{"compound": "CoNi₃ intermetallic", "space_group": "I4/mmm, #139", "method": "DFT-HSE06", "remark": "doubtful: it relaxed to a cell whose proportions differ from the given one's by over 8%; without LO-TO splitting", "highest phonon wavenumber at q = 0 (without LO–TO splitting) [cm⁻¹]": 299}
{"compound": "potassium copper chloride (KCuCl₂)", "space_group": "I4̄2d, #122", "method": "DFT-PBEsol", "Debye temperature from elastic constants [K]": 192.6}
{"compound": "In₅Br₃I₂", "space_group": "C2/m, #12", "method": "OFR2", "remark": "doubtful: it includes the strain energy of another functional's geometry", "formation energy per atom [eV/atom]": -0.69}
{"compound": "NbSnSeTe3", "space_group": "P3m1", "method": "PBEsol+SOC", "calculated bandgap [eV]": 0.00}
{"compound": "La₃Zn₂Ga intermetallic", "space_group": "Cmmm, #65", "method": "DFT-PBEsol", "volume per atom [A^3/atom]": 25.3}
{"compound": "Zr₂RuIn intermetallic", "space_group": "P4/mmm, #123", "method": "DFT-PBEsol", "remark": "without LO-TO splitting", "highest phonon wavenumber at q = 0 (without LO–TO splitting) [cm⁻¹]": 210}
{"compound": "NaBeAs", "space_group": "P4/nmm", "experiment": "NaBeAs (P63/mmc): volume 18.85 Å³/atom (diffraction)", "method": "r²SCANh", "volume per atom [A^3/atom]": 17.1}
{"compound": "V3MoRu2", "space_group": "P4/mmm", "method": "DFT-r2SCAN", "bulk resistivity at room temperature [μΩ-cm]": 50.8}